We ran DFT (r2SCAN) on AlBiSe (Pnma) and found that its formation energy per atom is -0.53 eV/atom.
We ran DFT (r2SCAN) on orthorhombic CuInS2 (copper indium sulfide) (Fdd2, #43) (I-4 configuration) and found that its atomic volume is 21.2 Å^3/atom. Measurements on CuInS2 (I-42d) find a volume of 21.04 Å³/atom (diffraction).